Computed values

With GGA-PBEsol, we obtain for orthorhombic AuCu2Zn [Pmmm] (remark: without LO-TO splitting) a highest-frequency Γ mode without LO–TO splitting of 215 cm⁻¹.

Calculations on monoclinic Mg3ZnIn [C2/m] with DFT-LDA yield a DOS within ~0.4 eV of EF of 0.383 states/eV per atom.

Calculations on orthorhombic Y3Ga [Cmmm] with HSE yield a V/N of 28.5 Å³ per atom.

With OFR2, we obtain for orthorhombic ZrMoO4 [Cmmm] a DOS within ~0.4 eV of EF of 0.316 states/eV per atom, a spin polarization near the Fermi level of 97.28 % and a max. atomic spin moment ms of 1.709 Bohr magnetons.

With GGA-PBEsol, we obtain for a neutral vacancy on the nitrogen sublattice (next to 1 Hf and 5 Ti) in monoclinic HfTi4C2N3 [C2/m] (cell size N_atoms = 30) a DOS within ~0.4 eV of EF of 0.328 states/eV per atom.

With DFT-LDA, we obtain for sulfur at the selenium position in tetragonal Pd5InSe [P4/mmm] (1/4 substitution) (remark: doubtful: it includes the strain energy of another functional's geometry) a substitution energy of -0.61 eV.

With HSE, we obtain for tetragonal Ag2ZnAsS4 [I-4] a calculated electronic band gap of 0.00 eV.

Calculations on the orthorhombic Sc2MnRh3 (010) surface [Cmmm] (6.6 Å thick film) with HSEsol yield a DOS within ~0.2 eV of EF of 0.376 states/eV per atom, a spin polarization near the Fermi level of -2.88 % and a max. atomic spin moment ms of 4.129 Bohr magnetons.

With HSE, we obtain for phosphorus at the antimony position in hexagonal Sr3BSbO3 [P6_3/mmc] (1/6 substitution) (remark: doubtful: it includes the strain energy of another functional's geometry) a substitution energy of 0.32 eV.

Calculations on the cubic Ra2LuMoO6 (110) surface [Fm-3m] (11.8 Å thick film) with r²SCAN+D3(BJ) yield a DOS within ~0.2 eV of EF of 0.553 states/eV per atom.

Calculations on the (100) surface of Pd5Sn [C2/m] (8.3 Å film) with r²SCAN yield a DOS within ~0.2 eV of EF of 0.907 states/eV per atom.

Calculations on the neutral scandium self-interstitial in trigonal AcScTeO6 [P312] (cell size N_atoms = 27) with DFT-LDA (remark: doubtful: the run may have ended in a false, metastable or unconverged electronic or spin state) yield a net magnetic moment of the simulation cell (spin only) of 0.000 Bohr magnetons and a max. atomic spin moment ms of 0.000 Bohr magnetons.

With PET-OMat-S (machine-learned potential), we obtain for monoclinic ZnSnPSb [Cc] a min. optical phonon freq. at Γ (imag. as negative) of 58.31 cm⁻¹.

With LDA+U, we obtain for the (010) surface of Li3SbNi2O6 [C2/m] (4.5 Å film) an electron affinity (EA) of 3.78 eV.

Calculations on the tetragonal SnSe (110) surface [I4/m] (12.1 Å thick film) with mBEEF yield an electron affinity (EA) of 3.94 eV. In the lab, SnSe (orthorhombic (GeS-type, Pnma)) shows an electron affinity of 4.03 eV ((100) face, photoemission plus optical absorption).

Calculations on a neutral hydrogen interstitial in monoclinic Sr2FePbO6 [P2_1/c] (cell size N_atoms = 40) with r²SCAN+rVV10 (remark: not the ground state) yield a DOS within ~0.4 eV of EF of 0.103 states/eV per atom, a spin polarization near the Fermi level of 91.08 %, a net magnetic moment of the simulation cell (spin only) of 17 Bohr magnetons and a max. atomic spin moment ms of 3.692 Bohr magnetons.

With r²SCAN, we obtain for a neutral vacancy on the calcium sublattice in tetragonal LiCaN [P4_2/mmc] (cell size N_atoms = 24) a mean outward displacement of first-shell atoms from the defect site of 0.169 angstrom and a greatest distance moved by any host atom of 0.170 angstrom.

With r²SCAN, we obtain for a neutral vacancy on the gold sublattice in monoclinic PtPd6Au2 [C2/m] (cell size N_atoms = 36) a DOS within ~0.4 eV of EF of 1.431 states/eV per atom.

Calculations on a neutral Sn vacancy in MnSn2SbO8 [Cmmm] (24-atom cell, from the pure elements) with GGA-PBEsol yield a formation energy E_f of 6.59 eV.

Calculations on the hexagonal SrTiSn3 (11-20) surface [P6_3/mmc] (10.4 Å thick film) with HISS yield a DOS within ~0.2 eV of EF of 0.415 states/eV per atom.

Calculations on sodium at the strontium position (next to 12 Al and 4 Sr) in trigonal ordered Sr0.75Ca0.25Al2 [P3m1] (1/9 substitution) with WC yield a DOS within ~0.4 eV of EF of 0.485 states/eV per atom.

With r²SCAN, we obtain for C substituting for N (next to 2 Hf and 4 Nb) in HfNb4N5 [I4/m] (1 in 20) a lattice parameter along the a axis of 7.091 angstrom, a cell parameter along the c axis of 4.381 angstrom, an avg. dopant–NN distance (6 neighbors) of 2.253 angstrom and a volume change per atom of 0.177 %.

With r²SCAN+D3(BJ)-ATM, we obtain for neutral antisite gallium on the selenium sublattice (site 3 of 3) in orthorhombic In3GaTeSe3 [Pmn2_1] (vs. pure elements, 32 atoms/cell) (remark: doubtful: it includes the strain energy of another functional's geometry) a formation energy E_f of 3.20 eV.

Calculations on hafnium at the scandium position in cubic ScRuNiZn [F-43m] (1/8 substitution) with GGA-PBEsol yield a substitution energy of -0.48 eV.